DFT results

orthorhombic Pd2Ca2Sb (Immm, orthorhombic), pH: 7 | a Pourbaix diagram (r²SCAN, with tabulated energies of ions and oxides) | driving force to decompose in water at pH 7 and 0 V 1.45 eV per atom | share of its atoms other than O and H that dissolve or leave as gas at pH 7 and 0 V 40 % | volume of the solids with oxygen that it turns into at pH 7 and 0 V, over its own 0.0